According to PBE+D3(BJ), beta-silicon nitride (P6_3/m) (remark: doubtful: it includes the strain energy of another functional's geometry) has a formation enthalpy of -1.20 eV atom⁻¹. In the lab, Si3N4 (P63/m) shows a formation enthalpy of -828 kJ/mol (powder, 298.15 K, fluorine combustion calorimetry).